First-principles data

Compound	Symmetry	Case	Functional	Remark	Result	observed
RhCo7	Fm-3m	Pt at the Rh position (Pt(Rh)), 1 in 4	PET-OMat-S (machine-learned potential)	-	energy of substitution -0.36 eV	-
Co6GaAl5	Cmmm	(010) surface, 6.0 Å film	HSE06 hybrid DFT	-	density of states within about 0.2 eV of the Fermi energy 0.347 states/eV per atom	-
TiCoAl4	Amm2	(010) surface, 7.8 Å film	DFT (PBEsol)	-	workfunction 4.34 eV	-
Na4RuH6	R-3c	Rh at the Ru position (Rh(Ru)), 1 in 4	DFT (PBEsol)	doubtful	net spin magnetisation per cell 0.407 μ_B; largest atomic spin magnetic moment 0.067 μ_B	-
Zr2InAl	I-4m2	(100) surface, 4.1 Å film	r2SCAN meta-GGA	-	workfunction 3.79 eV	-
MgPd8	I4/mmm	(100) surface, 8.2 Å film	DFT-LDA	doubtful: it includes the strain energy of another functional's geometry	surface formation energy 2.21 J/m^2	-
In2GaAl3P6	P3m1	neutral In vacancy (V(In)) (site 2 of 2), 36-atom cell	r2SCAN meta-GGA	-	average outward breathing displacement of the defect's nearest neighbours -0.244 Å; max. displacement of host atoms 0.362 Å	-
strontium pyrotantalate	C2/m	-	MACE-MPA-0 (machine-learned potential)	-	average volume per atom 18.3 Å³ per atom	Sr2Ta2O7 (Cmc21): volume 13.84 Å³/atom (diffraction)
EuZn2Ga2	P4/nmm	-	r2SCAN meta-GGA	-	net spin moment 1.38 Bohr magnetons per atom	-
Zr2NiZn3	P63/mmc	(10-10) surface, 13.2 Å film	HISS	doubtful: it includes the strain energy of another functional's geometry	surface formation energy 1.74 J/m^2	-
RaAg2SiSe4	I222	-	r2SCAN meta-GGA	-	E_f -0.91 eV/atom	-
Hf2TiS4Se2	C2/m	2D sheet, 1 layer	HSE12s	-	electron affinity (EA) 5.24 eV	-
Cs2Ca2PSb	P4mm	-	r2SCAN meta-GGA	-	average volume per atom 39.4 Å³ per atom	-
RbScHgBr6	P312	-	HSE06 hybrid DFT	-	calculated smallest valence-to-conduction band gap at the same k-point 3.190 eV	-
NbZnGa	P4/nmm	(100) surface, 9.2 Å film	HSE06 hybrid DFT	-	density of states within about 0.2 eV of the Fermi energy 0.446 states/eV per atom	-
aluminium	P4132	(001) surface, 5.2 Å film	CHGNet 0.3.0 (machine-learned potential)	-	surface formation energy 0.53 J/m^2	Al (fcc, Fm-3m): mean surface energy 1.169 J/m² (polycrystal, ultrasonic measurement)